First-principles data

CaIrFeGe2 (space group I-4m2)
functional: r2SCAN
density of states within about 0.2 eV of the Fermi level: 0.541 states/eV per atom
spin polarisation near the Fermi level: -12.59 %
largest spin moment on one atom: 2.753 μB

Sc4Ag2CuAl (space group R-3m)
functional: HSE03
lowest optical phonon at the zone centre (negative if imaginary): 65.74 cm⁻¹

MgCdGe (space group F-43m)
functional: MS0
volume: 22.0 Å³/atom

SbNO (space group Cc)
functional: HSE06
mean distance from the Sb site to its 4 nearest neighbours: 1.928 Å

WMoIrCu (space group Pmm2), ε_[010] = +2%, uniaxial
functional: WC
density of states within about 0.2 eV of the Fermi level: 0.687 states/eV per atom
mean Fermi velocity: 4.030 10⁵ m/s

ordered In2BiSe0.5S0.5 (space group I-4m2)
functional: r2SCAN+D3(BJ)
formation energy: -0.31 eV/atom

C16H2Br2F10N4 (space group P-1), under 6 GPa
functional: HSE06+D3
longest distance from C to its first shell of neighbours: 1.535 Å
change in volume: -20.77 %

Fe2Pt3Ni7 (space group C2/m)
functional: PBEsol
density of states within about 0.4 eV of the Fermi level: 1.100 states/eV per atom
spin polarisation near the Fermi level: -44.10 %
shear modulus (Hill average): 109.5 GPa
Young's modulus (Hill average): 284.2 GPa
largest spin moment on one atom: 2.967 μB
Poisson's ratio (Hill average): 0.298

ordered Ta0.5Nb0.5 (space group P4/nmm)
functional: r2SCAN
density: 12.63 g/cm³
mean distance to the nearest neighbour: 2.855 Å

SnReS2Se2 (space group C2/m)
functional: HSE06
remark: doubtful: differences from other cells or methods may come from unequal k-meshes, smearings or other settings
largest spin moment on one atom: 2.014 μB

rutile MgF2 (space group P42/mnm), +3% biaxial strain in the (110) plane, other dimensions held
functional: DD-r2SCANH
calculated smallest direct gap: 13.22 eV
experiment: unstrained MgF2 (P42/mnm): band gap = 12.4 eV (reflectance)

MgLaNi2Ga2 (space group P-3m1)
functional: r2SCAN
volume: 18.0 Å³/atom

BaLaAgSe3 (space group P2_1/m)
functional: PBEsol
formation energy: -1.59 eV/atom

Hf2TaVS8 (space group P3m1)
functional: r2SCAN
density of states within about 0.4 eV of the Fermi level: 0.332 states/eV per atom
spin polarisation near the Fermi level: 52.30 %
largest spin moment on one atom: 1.299 μB

NpOs2Si2 (space group I4/mmm)
functional: r2SCAN
volume: 16.9 Å³/atom

VNb2WSe8 (space group Pmm2)
functional: HSE06+D3(BJ)
remark: doubtful
spin polarisation near the Fermi level: -16.96 %